First-principles data

Within DD-RSH-CAM, Al2In3PSb4 in Cm (+3% shear strain between [010] and [001]) is found to have a calculated band-gap energy of 0.76 eV.
Ir7Pd2 in P-62m was studied in PBEsol, where its ΔEf equals 0.23 eV/atom.
Within WC, Cd3Hg3SSe5 in P3m1 (remark: doubtful: it includes the strain energy of another functional's geometry) is found to have a ΔEf of -0.36 eV/atom.
Within MS1, Cl2Po in P4/mmm (started as P4/mmm) is found to have a volume per atom of 28.0 A^3/atom. When Cl2Po (Pmmm) is measured, the volume is 23.77 Å³/atom (diffraction).
BaRh3Zn2 in P6/mmm was studied in vdW-DF-C09 (remark: doubtful: the average over energy may be far from the value at the Fermi level itself, and can even change the other way), where its DOS near EF (about ±0.2 eV) equals 1.156 states/eV per atom.
Within HSE06, tantalum monoboride in Fm-3m is found to have a calculated band-gap energy of 0.00 eV. As measured, TaB (Cmcm) has a band gap of 0 eV (a metal, no gap).
Within PBEsol, MnNi2V in I4/mmm (remark: doubtful) is found to have a lowest optical-branch frequency at the BZ center (negative for an imaginary mode) of 206.9 cm-1.
Within r2SCAN+D3(BJ), NbSnS2Se2 in P-3m1 (+1% biaxial strain in the (0001) plane) is found to have a lattice strain perpendicular to the (0001) planes of -0.698 %.
B6MgNb2 in P6/mmm was studied in AM05, where its DOS near EF (about ±0.2 eV) equals 0.162 states/eV per atom.
HfSi8Ti2Zr in Pm (+1.6% biaxial strain in the (100) plane) was studied in PBEsol, where its DOS near EF (about ±0.4 eV) equals 0.289 states/eV per atom, its ΔE vs. the undeformed cell equals 5.990 meV atom⁻¹ and its avg. in-plane stress (+ = tension) equals 4.076 GPa.
Within LDA, FeIn3Ir4 in P4/mmm is found to have a volume per atom of 15.3 A^3/atom.
Within SevenNet-0 (machine-learned potential), V3NbFe2 in P4/mmm (remark: doubtful: it relaxed to a cell whose proportions differ from the given one's by over 8%) is found to have a G_VRH of 25.70 GPa, a Hill-averaged Young's modulus of 73.67 GPa, an elastic stiffness coefficient c11 of 229.2 GPa, an elastic stiffness coefficient c12 of 182.2 GPa, an elastic stiffness coefficient c13 of 169.1 GPa and an elastic stiffness coefficient c33 of 187.4 GPa.
BaGaIrTi in F-43m was studied in PET-OMAD-S (machine-learned potential), where its volume per atom equals 18.9 A^3/atom.
Within SevenNet-0 (machine-learned potential), AsCaRh in P213 is found to have a ΔEf of -0.85 eV/atom.
AlPtTi in P63/mmc was studied in WC, where its DOS near EF (about ±0.2 eV) equals 0.719 states/eV per atom.
cubic CuF6Zr in Fm-3m was studied in MVS, where its spin polarization near the Fermi level equals -100 % and its largest atomic spin magnetic moment equals 0.842 μB.
Within HSE06, IrMo2O6 in P-3m1 (at 7.5 GPa) (remark: not the ground state) is found to have a calculated band-gap energy of 0.00 eV.
Al2BaHf2O8 in P-3 was studied in r2SCAN, where its elastic stiffness coefficient c13 equals 52.76 GPa, its elastic stiffness coefficient c33 equals 95.34 GPa, its elastic stiffness coefficient c44 equals 21.18 GPa, its polycrystalline Poisson's ratio ν (Hill average) equals 0.345, its speed of sound (longitudinal, polycrystalline) equals 4.662 km/s and its polycrystalline transverse sound velocity equals 2.266 km/s.
CaSbSe3 in R-3 was studied in rev-vdW-DF2, where its directional harmonic mean hole mass ⟨1/mh*⟩⁻¹ equals 1.182 m_0.
BaCa3O4 in Cmmm was studied in PBEsol, where its volume per atom equals 15.4 A^3/atom.
GeInMn in P4/nmm was studied in WC, where its net magnetization equals 0.78 μ_B/atom.
Within SCAN, kesterite CdCu2GeSe4 in I-4 is found to have a calculated band-gap energy of 0.00 eV. Measurements on CdCu2GeSe4 (α, stannite type, I-42m) find a band gap of 1.2 eV.
MoPd4W in P4/mmm (+1.5% shear strain between [001] and [110]) was studied in r2SCAN+rVV10, where its DOS near EF (about ±0.2 eV) equals 0.719 states/eV per atom.
Co2CuIn4 in C2/m was studied in r2SCAN, where its volume per atom equals 18.2 A^3/atom.
Within PET-MAD-S 1.6 (machine-learned potential), Al5As4Ga3Sb4 in Cm is found to have a lowest optical-branch frequency at the BZ center (negative for an imaginary mode) of 46.30 cm-1.
Within r2SCAN, MgMo2N4Zn in P-3m1 (-2.4% uniaxial strain along [0001]) is found to have a directional harmonic mean hole mass ⟨1/mh*⟩⁻¹ of 0.624 m_0, a ΔE vs. the undeformed cell of 11.04 meV atom⁻¹ and a longitudinal stress in uniaxial tension (+) or compression (−) of -15.07 GPa.
Within r2SCAN, As2O6Ra in P-31m is found to have a directional harmonic mean hole mass ⟨1/mh*⟩⁻¹ of 2.233 m_0.
Within rVV10, C22H18N4O6S2 in P21/c (+0.5% uniaxial strain along [100]) is found to have a calculated minimum direct band gap of 1.366 eV.
AuIn3Zr2 in R-3m (on the lattice of Zr2AuAl3) was studied in PBEsol, where its R(589 nm) equals 48.12 %, its n at 589 nm equals 3.069, its extinction coefficient at 589 nm equals 2.666, its n at 193 nm equals 1.476 and its extinction coefficient at 193 nm equals 2.752.
BLiSe2 in I-42d (-1.5% uniaxial strain along [001], other dimensions held) was studied in r2SCAN, where its CBM effective mass equals 0.40 m_0.
Within HSEsol, FeLuNO in P4/mmm is found to have a bulk modulus K of 185 GPa.
Within r2SCAN, HgTa8 in I4/mmm (+2.4% uniaxial strain along [110]) is found to have a lattice parameter along the a axis of 9.853 angstrom, a c lattice constant of 3.423 angstrom, a ρ_calc of 16.48 g/cm³, an average nearest-neighbor distance of 2.832 angstrom, a minimum distance from Hg to its nearest neighbors of 2.904 angstrom and a longest Hg–X distance (X = first-shell neighbor) of 3.423 angstrom.